Simulation summary

corundum-type Mg₄Ta₂O₉ | DFT (r2SCAN) | a 5.151 Å | c lattice constant 14.03 Å | volumetric mass density 6.214 g/cm3 | avg. NN distance rNN 1.966 Å | min. Ta–1NN distance 1.906 Å | longest Ta bond length in the first coordination shell 2.120 Å; vs experiment: a = 5.17, c = 14.143 Å (Nb2Mn4O9 type)
CdZnSeTe (Pmm2), (001) biaxial strain, ε = -1% | DFT (LDA) | a 4.155 Å | lattice parameter b 4.204 Å | c lattice constant 6.080 Å | volumetric mass density 6.010 g/cm3 | avg. NN distance rNN 2.518 Å | min. Se–1NN distance 2.452 Å
Ti₃GeO₈ (Pm), uniaxial [010] strain of +1% | DFT (PBEsol) | mh* (harmonic average over directions) 2.393 mₑ | elastic strain energy 0.425 meV/atom | stress along the uniaxial loading direction (positive for tension) 1.124 GPa
Al₂GaP₃ (Cc) | DFT (PBEsol) | a 6.688 Å | lattice parameter b 11.58 Å | c lattice constant 6.688 Å | volumetric mass density 2.946 g/cm3 | avg. NN distance rNN 2.362 Å | β angle of the conventional unit cell 109.5 °
ordered Sn₀.₁₂₅Si₀.₈₇₅ (Amm2) | RPBE | volume 23 Å3/atom
ZnSiO3 (C2/m), +1% uniaxial strain along [010] | DFT (PBE) | a 12.25 Å | lattice parameter b 2.884 Å | c lattice constant 5.824 Å | volumetric mass density 4.747 g/cm3 | avg. NN distance rNN 1.775 Å | min. Zn–1NN distance 1.924 Å; vs experiment: unstrained ZnSiO3 (amorphous): density 3.86 g/cm³ (glass)
wurtzite GaN (P63mc), at 5 GPa | PBE0@PBE | theoretical Eg 3.8 eV; vs experiment: GaN (P63mc) at ambient pressure: band gap 3.36 eV (300 K, direct)
GaB5N4As2 (Amm2) | PBE+D3(BJ) | volume 13 Å3/atom
ordered Hf₀.₆Zr₀.₄N (R-3m) | DFT (PBE) | a 3.222 Å | c lattice constant 39.58 Å | volumetric mass density 11.03 g/cm3 | avg. NN distance rNN 2.260 Å | min. Hf–1NN distance 2.235 Å | longest Hf bond length in the first coordination shell 2.285 Å
RbTlTe₂ (P6₃/mmc), in the unit cell of RbBiTe₂ | DFT (PBEsol) | elastic stiffness coefficient c11 18.21 GPa | elastic stiffness coefficient c12 29.47 GPa | elastic stiffness coefficient c13 13.85 GPa | elastic stiffness coefficient c33 38.45 GPa | elastic stiffness coefficient c44 7.45 GPa
MnFePtNi (Pmmm), (001) biaxial strain, ε = -1.2% | DFT (LDA) | net magnetization 0.0 Bohr magnetons per atom
Pb₂TiZrO₆ (Fm-3m) | r2SCAN+rVV10 | formation energy from the elements -2.7 eV atom⁻¹
KPtS₆I (P312), (10-10) biaxial strain, ε = -1.5% | DFT (PBEsol) | volume 26 Å3/atom
β-In2Se3 (R-3m) | PBE+D3(BJ) | formation energy from the elements -0.5 eV atom⁻¹; vs experiment: In2Se3 (hexagonal): formation enthalpy -326.4 kJ/mol (298 K)
KCd₄As₃ (R-3m) | DFT (PBEsol) | volume 26 Å3/atom; vs experiment: volume 25.91 Å³/atom (200 K, diffraction)
PbSi₄C₄Sn (Imm2) | DFT (PBE) | volume 14 Å3/atom
Ta2Ti2Si3Ge (Pm), on the lattice of W2Ti2Si3Ge | DFT (r2SCAN) | near-Fermi-level density of states (DOS, window half-width ≈ 0.2 eV) 0.537 states/eV per atom
CsCl-type LiAg (Pm-3m) | DFT (PBEsol) | m.p. 628.8 K | Hill-averaged Poisson ratio 0.364
Pd₂Ni₂GeSi₃ (Pm), (001) biaxial strain, ε = +0.5% | BLYP | theoretical Eg 0.0 eV
sodium aluminate (Fd-3m) | HSE06@PBE | theoretical minimum direct band gap 2.891 eV
Ba₂ZrSnO₆ (P4/mmm), in the unit cell of Pb₂ZrSnO₆ | DFT (PBE) | avg. NN distance rNN 2.244 Å | mean distance d_avg of the 12 nearest atoms from the Ba site 2.938 Å
Ti2ZrMoSi4 (C2/m) | MACE-MPA-0 (machine-learned potential) | formation energy from the elements -0.6 eV atom⁻¹
Ba₂Ag₂PBi (P-6m2) | DFT (PBEsol) (remark: without LO-TO splitting) | ω_max(Γ) 166 cm^-1
Ba8Sb4OH2 (I4/mmm) | DFT (r2SCAN) | compression modulus 35 GPa